{"formula": "indium(III) antimonide-I", "xc": "DFT (PBE)", "volume [Å³ per atom]": 36.2, "expt.": "volume 34.12 Å³/atom (diffraction)"}